Calculated properties

[AM05] Na2TaNbO6 in P4/mmm: V/N = 12 Å^3/atom
[PBE+D3(BJ)] chalcopyrite copper gallium diselenide, point defect Cd_Ga, substituted fraction x = 1/8: computed largest gap near EF = 0.336 eV, computed E_gap (HOMO-LUMO) = 0.000 eV [experimental value: undoped CuGaSe2 (chalcopyrite, I-42d): band gap 1.7 eV (direct)]
[r2SCAN+SOC] orthorhombic PtSi in Pnma: mean density of states in a window of roughly ±0.4 eV centred on EF = 0.238 states/eV per atom
[MACE-MPA-0 (machine-learned potential)] SiO2 in P1, neutral O vacancy (site 5 of 8), 24-atom cell, O-rich: ΔEf = 6.2 eV
[DFT-PBE] Sn4CuAu3 in C2/m, (100)-oriented surface, 11.0 Å thin film: surface energy = 0.8 J/m²
[DFT-PBEsol] ordered Ba0.5Sr0.5FI in R-3m, point defect Cs_Ba, substituted fraction x = 1/4 (remark: doubtful: the moment doesn't fit the electron count, so bands are partly filled on this k-mesh): total spin magnetic moment of the cell = 0.556 μB, highest spin magnetic moment among all atomic sites = 0.057 μB
[MACE-MPA-0+D3(BJ) (machine-learned potential)] SnTiBa2O6 in Amm2, point defect V_Sn^0, 40-atom supercell, elemental reference states: ΔEf = 9.7 eV
[DFT-r2SCAN] CaAs3 in C2/m: mean density of states in a window of roughly ±0.4 eV centred on EF = 0.084 states/eV per atom
[DFT-PBE] Zr2CN in P4/mmm, point defect V_N^0 (site 2 of 2), 48-atom simulation cell: average outward displacement of the defect's nearest neighbors = 0.070 Å, displacement d_max of the most displaced host atom = 0.083 Å
[PW91] A15 niobium-germanium, point defect Sb_Ge, substituted fraction x = 1/8 (remark: doubtful: it includes the strain energy of another functional's geometry): ΔE_sub = 0.0 eV
[PET-OMAD-S+D3(BJ) (machine-learned potential)] ordered CdSe0.8Te0.2 in I-4m2: V/N = 28 Å^3/atom
[PET-OMAD-S (machine-learned potential)] Si4Sn3Ge in Pm: G_Hill = 29.19 GPa, Young's modulus (Voigt–Reuss–Hill average) = 75.46 GPa, maximum zone-centre vibrational frequency of the computational cell = 441.2 cm-1, enthalpy of mixing ΔH_mix from the Pm end members SiGe and SiSn = -4.176 meV/atom
[DFT-r2SCAN] rock-salt CdS in Fm-3m, Zn substituting for Cd, 1 in 16: length of lattice vector a = 5.453 Å, mean dopant–neighbour distance over the 6 closest atoms = 2.667 Å, change in average atomic volume = -0.570 %
[DFT-PBEsol] FeMnSb in P-62m: magnetization M = 1.5 μ_B/atom
[DFT-PBE] VTa2C3 in P-3m1, (10-10)-oriented surface, 8.1 Å thin film: mean density of states in a window of roughly ±0.2 eV centred on EF = 0.428 states/eV per atom
[PBE+D3] Hg2BaSi2Se7 in Pc, point defect Se_Si^0 (site 2 of 2), 24-atom supercell, elemental reference states (remark: doubtful: it includes the strain energy of another functional's geometry): ΔEf = 1.9 eV
[DFT-PBE] hexagonal iron selenide, (11-20)-oriented surface, 5.7 Å thin film: E_vac − EF = 4.9 eV [experimental value: FeSe (P4/nmm): work function 5.05 eV (on the (001) face, by laser photoemission, on a cleaved crystal)]
[MS2] lithium cobalt oxide in P4/mmm: mean density of states in a window of roughly ±0.4 eV centred on EF = 0.467 states/eV per atom, electron spin polarization in an energy window around EF = -37.65 %, highest spin magnetic moment among all atomic sites = 1.434 μB
[DFT-r2SCAN] NiAuLi2O4 in I-4m2, (100)-oriented surface, 6.5 Å thin film (remark: doubtful: it includes the strain energy of another functional's geometry): surface energy = 0.5 J/m²
[DFT-PBEsol] ZrMg4GeO8 in I-4: electron effective mass m* = 0.39 m_0
[DFT-PBE] NbTiSr2O6 in P4/mmm: mean density of states in a window of roughly ±0.4 eV centred on EF = 0.195 states/eV per atom
[DFT-PBE] ordered Zr0.5Ti0.5N in P4/mmm, (110)-oriented surface, 8.9 Å thin film: surface energy = 1.3 J/m²
[DFT-PBEsol] TaWSi4 in Cmmm, neutral Ta-on-W antisite, 36-atom cell, from the pure elements: ΔEf = -0.2 eV
[revPBE] IrPt3GeSi3 in Pm, Ga substituting for Pt (next to 1 Ge, 2 Ir, 2 Pt and 5 Si), 16.7% Ga: mean density of states in a window of roughly ±0.4 eV centred on EF = 0.288 states/eV per atom